1. PtNiGeSi (P21/m), (010) slab, 3.5 Å thick: MACE-MPA-0 (machine-learned potential) surface energy per unit area 1.01 J/m2
2. ordered Hf0.5Zr0.5Al3 (I4mm), (100) slab, 9.9 Å thick: GGA-PBEsol average nearest-neighbour interatomic distance 2.811 Å, separation of the film's two opposite outermost atomic planes 8.301 Å, shortest nearest-neighbor distance 2.774 Å
3. intermetallic ScZrGa2 (Pmmm), (110) slab, 9.6 Å thick: GGA-PBEsol E_vac − EF 3.98 eV
4. ReSTe (I-4m2), neutral S vacancy, 24-atom cell: GGA-PBEsol mean outward displacement of first-shell atoms from the defect site -0.024 Å, largest atomic shift in the host crystal 0.060 Å
5. TiNb2CN2 (P-3m1), (10-10) surface, 10.7 Å film: GGA-PBE surface energy per unit area 2.30 J/m2
6. titanium tin sulfide (TiSnS4) (C2/m), sheet, 3-layer-thick film: PBE+D3(BJ) cleavage energy Ecl 0.43 J/m2
7. zirconium sulfide (ZrS) (P4/nmm), (001) slab, 10.7 Å thick: GGA-PBEsol E_vac − EF 3.41 eV
8. Pt3SSe5 (P3m1), neutral vacancy on the Pt sublattice (site 2 of 3), cell size N_atoms = 36: optB88-vdW DOS near EF (about ±0.4 eV) 0.334 states/eV per atom
9. CuPt-ordered In0.5Ga0.5Sb (R3m), (11-20) slab, 6.7 Å thick: r2SCAN+D4 E_vac − E_CBM 4.55 eV
10. PtPdSi2 (Pmn21), (100) surface, 5.3 Å film: GGA-PBEsol E_vac − EF 4.75 eV
11. Hf3Zr2N5 (R-3m), neutral N vacancy (next to 6 Hf), 30-atom cell: GGA-PBE DOS near EF (about ±0.4 eV) 0.324 states/eV per atom
12. titanium tin sulfide (TiSn4S10) (C2/m), sheet, 1 ML: PBE+D3(BJ) ionization energy 6.46 eV
13. V, (110) film, roughly 11 Å in thickness, outermost V sites occupied by Mn: GGA-PBEsol E_vac − EF 3.70 eV
14. Hf2CSn MAX phase (P63/mmc), neutral interstitial O atom, 32-atom supercell, referenced to the pure elements: r²SCAN (remark: doubtful: it includes the strain energy of another functional's geometry) E_f -2.65 eV
15. PbSi2Ge3 (Cm): PET-OMat-S (machine-learned potential) maximum phonon frequency at Γ (simulation cell) 373.7 cm⁻¹
16. zinc-blende AlP, (110) slab, 13.5 Å thick: r²SCAN calculated energy gap 1.43 eV [lab value: bulk AlP (zincblende, F-43m): band gap 2.43 eV (300 K, indirect)]
17. sodium gallium telluride (NaGaTe2) (I4/mcm): PET-MAD-S 1.6 (machine-learned potential) atomic volume 29.0 Å3/atom
18. YCI (C2/m), sheet, 1 ML: DFT-LDA cleavage energy Ecl 0.13 J/m2
19. Hf2PSeSCl, sheet: PET-OMAD-S (machine-learned potential) enthalpy of mixing from the two-dimensional end members Hf2PS2Cl and Hf2PSe2Cl of the same structure type -0.633 meV/atom
20. Ga2Al2PN3 (Fmm2): GGA-PBE theoretical density 4.185 g/cm³, average nearest-neighbour interatomic distance 1.991 Å, unit-cell parameter a 6.704 Å, cell parameter along the b axis 6.796 Å, lattice parameter c 9.280 Å, mean nearest-neighbour (NN) distance of phosphorus for a coordination number of 4 2.268 Å
21. SnGeS2 (Pmc21): HSE06@PBE calculated energy gap 1.46 eV
22. PbCdTe2 (R-3m), neutral Pb-on-Te antisite, 28-atom cell: r²SCAN DOS near EF (about ±0.4 eV) 0.168 states/eV per atom
23. B2 MgAg (Pm-3m): PET-MAD-S 1.6 (machine-learned potential) atomic volume 18.0 Å3/atom [lab value: volume 18.16 Å³/atom (diffraction)]
24. hafnium molybdenum nitride (HfMoN2) (P-6): r²SCAN formation energy -1.24 eV/atom